Calculated properties

O'3-NaNiO$_2$ [C2/m, no. 12] by r2SCAN meta-GGA => heat of formation -1.4 eV per atom
CaCu2O4 [I41/a] by r2SCAN meta-GGA => D$_{calc}$ 5.02 g/cm^3, energy relative to competing phases -76 meV atom⁻¹, cohesion energy 4.54 eV per atom
AlCrO$_2$(OH)$_2$ [Pm, no. 6], temperature: 300, grain: 20, mass of: Al, mass: 52.0 by Boltzmann equation in r²SCAN+U, with Al's mass set to 52 (remark: without scattering by spins) => b-axis lattice thermal conductivity κ$_l$ at T = 300 K from Boltzmann transport theory in r2SCAN+U, with one element assigned a different mass 33.50 W/m-K, phonon thermal conductivity in the c direction at 300 K from the BTE with r2SCAN+U force constants and an artificial mass for one element 23.24 W/m-K, directionally averaged κ$_L$ (300 K, 20 nm grains, r²SCAN+U phonon BTE, one element's mass modified) 9.03 W/m-K
Ag2Zn2ThSiO4(AsO4)2 [I41/acd] by r2SCAN meta-GGA => cell volume per atom 12 A^3/atom
AuSbTe [C2/c, no. 15] by r²SCAN+rVV10 => D$_{calc}$ 9.02 g/cm^3, energy relative to competing phases -35 meV atom⁻¹, cohesion energy 3.12 eV per atom
LiAl$_3$Sb$_2$Te$_2$ [P$\bar{4}$m2, no. 115] by r²SCAN+rVV10 => calculated energy band gap 1.7 eV
Si31C33 [P3m1] by r2SCAN meta-GGA => r2SCAN high-frequency relative permittivity 6.65
Sc$_2$GeSb [Cmcm, no. 63] by r2SCAN meta-GGA => magnetic moment per atom 0.0 μB/atom
(NO)(BF$_4$) [P2$_1$2$_1$2$_1$, no. 19] by r²SCAN+rVV10 => heat of formation -2.1 eV per atom
Ti2O3 [Pbcn], start: r²SCAN by DFT (r²SCAN) => E$_g$ (r2SCAN starting point of G0W0) 0.29 eV
SrCaB12O8N8 [C2] by Slack's formula on r²SCAN's elastic constants => lattice thermal conductivity estimated with the Slack equation at 300 K 1.8 W/m-K
ordered In$_{0.25}$Ga$_{0.75}$N [Pmn2$_1$, no. 31], temperature: 300 by r2SCAN meta-GGA => κ$_L$ along c at 300 K (r2SCAN-BTE) 84.75 W/m-K [measured: In0.25Ga0.75N (alloy, P63mc): thermal conductivity = 2.8 W/(m K) (film, 608 nm, 295 K, time-domain thermoreflectance)]
CuMoO$_4$-III by Meep, on r²SCAN+U with the gap of HSE06 => WGP extinction ratio at 193 nm 27.7 dB, transmission of the wire grid at 193 nm 28 %
Cs$_3$AlO$_3$ [P2$_1$/c, no. 14], temperature: 300 by Boltzmann equation in the hybrid HSE06 => average lattice thermal conductivity at 300 K from the Boltzmann transport equation (HSE06) 0.49 W/m-K, smallest principal value of the HSE06 BTE lattice thermal conductivity tensor at 300 K 0.36 W/m-K, κ$_L$,max/κ$_L$,min at 300 K (HSE06, BTE) 1.81, phonon ⟨Γ/ω⟩ at 300 K (HSE06, BTE) 6.82 %, relative weight of the Wigner coherence term in κ$_{lat}$ at 300 K (BTE with the HSE06 hybrid functional) 42.17 %
NaLiBaGaAlO2N2 [P2/m] by r2SCAN meta-GGA => magnetic moment per atom 0.0 μB/atom
SrZn$_2$OTe$_2$ [R3m, no. 160] by r2SCAN meta-GGA => heat of formation -1.4 eV per atom
CaY$_4$PtAu$_9$ [I4mm, no. 107] by r2SCAN meta-GGA => resistivity ρ at 300 K 15 μΩ-cm
AlSbO$_4$ [P$\bar{4}$2$_1$m, no. 113] by r2SCAN meta-GGA => bulk modulus B$_0$ 224 GPa
Rb2MgH4 [I4/mmm], wavelength: 248, thickness: 2000, diameter: 50, bias: 3, gap: HSE06, bands: semilocal by HSE06, with r²SCAN's spin-orbit correction => calculated photodiode band gap 4.28 eV
Cr3S4-type Co$_3$Se$_4$ by r²SCAN+rVV10 => a-axis plasma frequency 0.93 eV, intraband plasma frequency for b-axis polarisation 0.70 eV, plasma frequency along the c axis 0.86 eV, plasma frequency maximized over polarization directions 0.94 eV
Sr$_2$CeHfO$_6$ [P2$_1$/c, no. 14] by HSE06 hybrid DFT => calculated minimum direct band gap 4.32 eV, calculated E$_g$ (with SOC) 4.23 eV
Ga2O3 [Ia-3] by HSEsol => heat of formation -2.0 eV per atom [measured: Ga2O3 (β, C2/m): formation enthalpy = -2.258 eV/atom (298 K)]
ThB$_4$ [P4/mbm, no. 127] by phonons alone in PBEsol, at 300 K => electron mean free path at 300 K 18.2 nm
BiRh$_3$S$_6$ [P$\bar{3}$1c, no. 163] by r2SCAN meta-GGA => cell volume per atom 21 A^3/atom
La$_2$Cu$_2$O$_5$ [P4$_2$/m, no. 84] by r²SCAN+U => heat of formation -2.4 eV per atom
ZnCoS$_2$ [P$\bar{4}$m2, no. 115] by HSE06 hybrid DFT => calculated energy band gap 3.4 eV
1T'''-MoS$_2$ by r²SCAN+rVV10 => magnetic moment per atom 0.0 μB/atom
CaBi$_2$Mg$_2$Si$_3$O$_{12}$ [I4$_1$/acd, no. 142] by MPB, on r²SCAN with the gap of HSE06 => shortest wavelength with anomalous dispersion in a waveguide 640 nm
Heusler Ru2TiAl [Fm-3m] by r2SCAN meta-GGA => cell volume per atom 14 A^3/atom
ordered K$_{0.625}$Na$_{0.25}$Li$_{0.125}$Si [P2$_1$2$_1$2$_1$, no. 19] by r2SCAN meta-GGA => cell volume per atom 28 A^3/atom
KLiZn2As2 [P-3m1], (0001) surface by r²SCAN+rVV10 => surface energy γ 0.5 J/m²
Y$_3$GaTe$_6$ [Cmc2$_1$, no. 36], temperature: 900, bands: hse06, carriers: holes, doping: 19 by perturbation theory (r²SCAN) => high-frequency dielectric constant ε$_∞$ used in the AMSET calculation 9.0